Computed values

Formula  Symmetry  Theory  Result  expt.
CdAs2O6  P63/mcm  HISS  calculated band gap by HISS 5.36 eV; calculated excess of the least direct gap over the band gap by HISS 0.08 eV  -
Mg3Zn2O5  I4/mmm  HISS  calculated band gap by HISS 5.13 eV; calculated excess of the least direct gap over the band gap by HISS 0.92 eV  -
Ag2 Cd1 S2 Se2 Si1  C2, #5  HISS  calculated band gap by HISS 2.18 eV; calculated excess of the least direct gap over the band gap by HISS 0.12 eV  -
Mg7 O12 Zn5  P4/mmm, #123  HISS  calculated band gap by HISS 4.81 eV; calculated excess of the least direct gap over the band gap by HISS 1.21 eV  -
In1 Na1 S2 Se1 Zn1  R3m, #160  HISS  calculated band gap by HISS 2.77 eV; calculated excess of the least direct gap over the band gap by HISS 0.00 eV  -
Al2 Ca2 Cd15 O32 Si6  P-1, #2  HISS  calculated band gap by HISS 4.05 eV; calculated excess of the least direct gap over the band gap by HISS 0.00 eV  -
Ge1 O3 Tl2  Cc, #9  HISS  calculated band gap by HISS 3.55 eV; calculated excess of the least direct gap over the band gap by HISS 0.11 eV  -
B1 N1  R3m, #160  HISS  calculated band gap by HISS 7.44 eV; calculated excess of the least direct gap over the band gap by HISS 2.50 eV  B1 N1 (hexagonal, P63/mmc): band gap 5.9 eV (direct)
Mg1 Na2 Se4 Si1  C2, #5  HISS  calculated band gap by HISS 3.92 eV; calculated excess of the least direct gap over the band gap by HISS 0.00 eV  -
Be1 S2 Zn1  Pna2_1, #33  HISS  calculated band gap by HISS 5.15 eV; calculated excess of the least direct gap over the band gap by HISS 0.06 eV  -
Ag1 Al17 O32 Zn6  P-4m2, #115  HISS  calculated band gap by HISS 4.10 eV  -
CuGaSi2P4  Pc  HISS  calculated band gap by HISS 1.99 eV; calculated excess of the least direct gap over the band gap by HISS 0.07 eV  -
Be1 Na2 Se4 Si1  C2, #5  HISS  calculated band gap by HISS 4.15 eV; calculated excess of the least direct gap over the band gap by HISS 0.00 eV  -
Mg1 O5 Zn4  I-4, #82  HISS  calculated band gap by HISS 3.88 eV; calculated excess of the least direct gap over the band gap by HISS 0.00 eV  Mg0.2Zn0.8O (wurtzite, P63mc): band gap 3.58 eV (film, 300 K, UV-Vis transmittance and reflectance)
Cd3 O2 S1  Cc, #9  HISS  calculated band gap by HISS 1.76 eV; calculated excess of the least direct gap over the band gap by HISS 0.00 eV  -
Ba1 Ga2 Mg2 N4  P4/m, #83  HISS  calculated band gap by HISS 3.54 eV; calculated excess of the least direct gap over the band gap by HISS 0.00 eV  -
kotoite-type Cd3(BO3)2  -  HISS  calculated band gap by HISS 4.20 eV; calculated excess of the least direct gap over the band gap by HISS 0.00 eV  -
F2 Ge1  Pnma, #62  HISS  calculated band gap by HISS 5.71 eV; calculated excess of the least direct gap over the band gap by HISS 0.30 eV  -
Be4 S5 Zn1  I-4, #82  HISS  calculated band gap by HISS 4.66 eV; calculated excess of the least direct gap over the band gap by HISS 0.49 eV  -
SiI2  Pnma  HISS  calculated band gap by HISS 2.06 eV; calculated excess of the least direct gap over the band gap by HISS 0.09 eV  -
Ge1 In2 P4 Zn1  I-42m, #121  HISS  calculated band gap by HISS 2.06 eV; calculated excess of the least direct gap over the band gap by HISS 0.08 eV  -
Ga7 In2 Te9  C2/m, #12  HISS  calculated band gap by HISS 2.02 eV; calculated excess of the least direct gap over the band gap by HISS 0.14 eV  -
BeGa2O4  Pnma  HISS  calculated band gap by HISS 6.60 eV; calculated excess of the least direct gap over the band gap by HISS 0.00 eV  -
Ca3 Ge2 Li4 N6  C2/m, #12  HISS  calculated band gap by HISS 4.66 eV; calculated excess of the least direct gap over the band gap by HISS 0.08 eV  -